Computed values

With r²SCAN+rVV10, we obtain for InAl3STe5 [Cm] a computed direct band gap of 1.150 eV.
Calculations on In1 Sc1 Te3 [Cmc2<sub>1</sub>] (uniaxial [100] strain of -3%) with DFT-LDA yield a computed direct band gap of 0.422 eV.
With HSE06 hybrid DFT, we obtain for NaCu3Se2 [R-3m] (on the lattice of NaCu3Te2) a computed direct band gap of 0.627 eV.
Calculations on Ga2 Te5 [Cmc2<sub>1</sub>] (uniaxial [100] strain of +1.6%) with evGW@r²SCAN yield a computed direct band gap of 1.538 eV. Measurements on Ga2 Te5 (I4/m) find a smallest direct gap of 1.36 eV (film, optical absorption corrected for scattering).
Calculations on Hg3Zn5S6Te2 [P3m1] with HISS+SOC yield a computed direct band gap of 0.665 eV and a hole effective mass (harmonic mean over directions) of 0.287 m_0.
With N12-SX, we obtain for Cd1 Pb1 S1 Te1 [R3m] a computed direct band gap of 1.136 eV.
With r2SCAN meta-GGA, we obtain for kyanite (Al2SiO5) [P-1] (+2% biaxial strain in the (001) plane, other dimensions held) (remark: doubtful: a label or description may not fit the structure that was computed) a computed direct band gap of 6.319 eV. In experiments on unstrained Al2SiO5 (kyanite, P-1), the band gap is 9.4 eV (300 K, normal-incidence specular reflectance).
Calculations on I4 Rb2 S1 [I4/mmm] (keeping the Rb<sub>2</sub>SBr<sub>4</sub> lattice) with TASK yield a computed direct band gap of 2.134 eV.
Calculations on a nanosheet of Se1 Sn2 Te1 (under an in-plane biaxial strain of +2.4%) with HSE12 yield a computed direct band gap of 1.243 eV.
Calculations on Al1 Ga3 Li4 O8 [P1] with GW (G₀W₀@HSE06) yield a computed direct band gap of 6.770 eV.
Calculations on Mg1 O3 Sn2 [C2/m] ((001) in-plane biaxial strain of -2%) with HSE06+D3 yield a computed direct band gap of 2.603 eV, a hole effective mass (harmonic mean over directions) of 0.932 m_0, an E<sub>strain</sub> of 7.422 meV atom⁻¹ and an average in-plane stress (tensile positive) of -3.500 GPa.
With HSE06 hybrid DFT, we obtain for cubic BaSi<sub>2</sub> (+2.4% biaxial (001) strain at constant perpendicular cell length) a computed direct band gap of 0.388 eV, an E<sub>strain</sub> of 11.28 meV atom⁻¹ and an average in-plane stress (tensile positive) of 2.889 GPa. When BaSi2 (Pnma) is measured, the smallest direct gap is 1.39 eV (film, 500 nm, 295 K, direct absorption edge from photocurrent spectrum).